DFT results

## YRh₂Si (space group Fm3̄m)
r2SCAN results
site magnetic moment (max.): 0.36 μ_B
μ_0M_s: 0.14 T
unsigned degree of spin polarisation at EF: 31 %
energy by which FM order is favored over the best competing order: 12 meV per magnetic atom

## monoclinic La₂NiMnO₆
r2SCAN results
site magnetic moment (max.): 2.63 μ_B
μ_0M_s: 0.50 T
energy by which FM order is favored over the best competing order: 28 meV per magnetic atom
experiment: saturation moment per atom = 0.45 μB (cation-ordered double perovskite, powder, 5 K, magnetometry); La2NiMnO6 (double perovskite): ordered moment = 3 μB (ceramic, for Mn, neutron diffraction)

## Cu2CoSiO5 (space group C2/c)
r2SCAN+U results
site magnetic moment (max.): 2.59 μ_B
μ_0M_s: 0.00 T
energy by which FM order is favored over the best competing order: -22 meV per magnetic atom

## MnGe2Te4 (space group R-3m)
r2SCAN results
remark: the magnetic order is undecided
site magnetic moment (max.): 3.93 μ_B
μ_0M_s: 0.00 T
unsigned degree of spin polarisation at EF: 0.00 %
energy by which FM order is favored over the best competing order: -7 meV per magnetic atom

## Sr₂CoO₃ (space group Immm)
r2SCAN results
remark: the magnetic order is undecided
site magnetic moment (max.): 1.41 μ_B
μ_0M_s: 0.00 T
unsigned degree of spin polarisation at EF: 0.00 %
energy by which FM order is favored over the best competing order: -2 meV per magnetic atom

## La₂NiTiO₆ (space group P2₁/c)
r2SCAN+U results
site magnetic moment (max.): 1.69 μ_B
μ_0M_s: 0.00 T
energy by which FM order is favored over the best competing order: -6 meV per magnetic atom
experiment: ordered moment = 2.05 μB (for Ni, 1.5 K, neutron powder diffraction)

## CaGdHg₂ (space group Fm3̄m)
r2SCAN results
site magnetic moment (max.): 7.23 μ_B
μ_0M_s: 0.00 T
unsigned degree of spin polarisation at EF: 0.00 %
energy by which FM order is favored over the best competing order: -27 meV per magnetic atom

## Cs₃Rb(O₂)₄ (space group I4̄2m)
r2SCAN results
remark: the magnetic order is undecided
site magnetic moment (max.): 0.32 μ_B
μ_0M_s: 0.00 T
energy by which FM order is favored over the best competing order: -1 meV per magnetic atom

## GdSbTe₃ (space group Pnma)
r2SCAN+rVV10 results
remark: the magnetic order is undecided
site magnetic moment (max.): 7.04 μ_B
μ_0M_s: 0.00 T
energy by which FM order is favored over the best competing order: -1 meV per magnetic atom

## TiW (space group Cmmm)
r2SCAN results
remark: the magnetic order is undecided
site magnetic moment (max.): 0.10 μ_B
unsigned degree of spin polarisation at EF: 3 %

## Co₄Ga₃Ge (space group R3)
r2SCAN results
site magnetic moment (max.): 0.98 μ_B
μ_0M_s: 0.38 T
unsigned degree of spin polarisation at EF: 72 %
energy by which FM order is favored over the best competing order: 14 meV per magnetic atom

## RbLa₂Mn₂O₇ (space group I4/mmm)
r2SCAN+U results
remark: the magnetic order is undecided
site magnetic moment (max.): 3.11 μ_B
μ_0M_s: 0.53 T
unsigned degree of spin polarisation at EF: 100 %
energy by which FM order is favored over the best competing order: 1 meV per magnetic atom

## MgV4O10 (space group P-1)
r2SCAN+U results
remark: the magnetic order is undecided
site magnetic moment (max.): 0.74 μ_B
μ_0M_s: 0.13 T
energy by which FM order is favored over the best competing order: 0.0 meV per magnetic atom

## NaNi2H3S2O10 (space group C2/m)
r2SCAN+U results
remark: the magnetic order is undecided
site magnetic moment (max.): 1.71 μ_B
μ_0M_s: 0.26 T
energy by which FM order is favored over the best competing order: 0.0 meV per magnetic atom

## Li3V4O12 (space group P1)
r2SCAN results
remark: the magnetic order is undecided
site magnetic moment (max.): 0.68 μ_B
μ_0M_s: 0.00 T
energy by which FM order is favored over the best competing order: -1 meV per magnetic atom

## La₃Re₂O₁₀ (space group C2/m)
r2SCAN results
site magnetic moment (max.): 0.16 μ_B
μ_0M_s: 0.00 T
energy by which FM order is favored over the best competing order: -4 meV per magnetic atom

## FeN (space group F4̄3m)
r2SCAN results
site magnetic moment (max.): 3.18 μ_B
μ_0M_s: 0.00 T
energy by which FM order is favored over the best competing order: -261 meV per magnetic atom

## Gd₂Zr₂O₇ pyrochlore
r2SCAN results
site magnetic moment (max.): 6.86 μ_B
μ_0M_s: 0.00 T
energy by which FM order is favored over the best competing order: -2 meV per magnetic atom

## Ba₅Sb₃ (space group P6₃/mcm)
r2SCAN results
remark: the magnetic order is undecided
site magnetic moment (max.): 0.06 μ_B
μ_0M_s: 0.03 T

## Co7Ni3 (space group Amm2)
r2SCAN results
site magnetic moment (max.): 2.02 μ_B
μ_0M_s: 1.64 T
unsigned degree of spin polarisation at EF: 65 %
energy by which FM order is favored over the best competing order: 60 meV per magnetic atom

## Mn2Fe7 (space group P-3m1)
r2SCAN results
site magnetic moment (max.): 3.51 μ_B
μ_0M_s: 2.71 T
unsigned degree of spin polarisation at EF: 64 %
energy by which FM order is favored over the best competing order: 54 meV per magnetic atom

## BiCrO4 (space group I41/amd)
r2SCAN results
site magnetic moment (max.): 0.84 μ_B
μ_0M_s: 0.14 T
energy by which FM order is favored over the best competing order: 23 meV per magnetic atom

## Ir₂TiAl (space group I4/mmm)
r2SCAN results
remark: the magnetic order is undecided
site magnetic moment (max.): 0.31 μ_B
μ_0M_s: 0.16 T
unsigned degree of spin polarisation at EF: 0.00 %
energy by which FM order is favored over the best competing order: 4 meV per magnetic atom

## Ti₃In₂ (space group R3̄m)
r2SCAN results
remark: the magnetic order is undecided
site magnetic moment (max.): 1.05 μ_B
μ_0M_s: 0.00 T
unsigned degree of spin polarisation at EF: 0.00 %

## Mg₂V₄O₉ (space group Cc)
r2SCAN+U results
site magnetic moment (max.): 1.42 μ_B
μ_0M_s: 0.47 T
energy by which FM order is favored over the best competing order: 17 meV per magnetic atom

## YCoNi (space group Imma)
r2SCAN results
site magnetic moment (max.): 1.56 μ_B
μ_0M_s: 0.00 T
unsigned degree of spin polarisation at EF: 0.00 %
energy by which FM order is favored over the best competing order: -13 meV per magnetic atom

## Gd2Co5B4 (space group Fmmm)
r2SCAN results
remark: the magnetic order is undecided
site magnetic moment (max.): 7.06 μ_B
μ_0M_s: 1.27 T
unsigned degree of spin polarisation at EF: 25 %
energy by which FM order is favored over the best competing order: -1 meV per magnetic atom

## Ba₂UN₃ (space group Cmme)
r2SCAN results
site magnetic moment (max.): 0.31 μ_B
μ_0M_s: 0.00 T
energy by which FM order is favored over the best competing order: -1 meV per magnetic atom

## In₂VO₅ (space group Pnma)
r2SCAN results
remark: the magnetic order is undecided
site magnetic moment (max.): 0.77 μ_B
μ_0M_s: 0.12 T
energy by which FM order is favored over the best competing order: 4 meV per magnetic atom

## Mn₂VO₅ (space group Pnma)
r2SCAN+U results
site magnetic moment (max.): 4.17 μ_B
μ_0M_s: 0.47 T
energy by which FM order is favored over the best competing order: -6.4 meV per magnetic atom

## Ni₅SnSe₂ (space group I4/mmm)
r2SCAN results
remark: the magnetic order is undecided
site magnetic moment (max.): 0.30 μ_B
μ_0M_s: 0.00 T
unsigned degree of spin polarisation at EF: 0.00 %
energy by which FM order is favored over the best competing order: -3 meV per magnetic atom

## Zn₃Ni₃Sb₄O₁₆ (space group P2₁/c)
r2SCAN+U results
remark: the magnetic order is undecided
site magnetic moment (max.): 1.67 μ_B
μ_0M_s: 0.08 T
energy by which FM order is favored over the best competing order: -15 meV per magnetic atom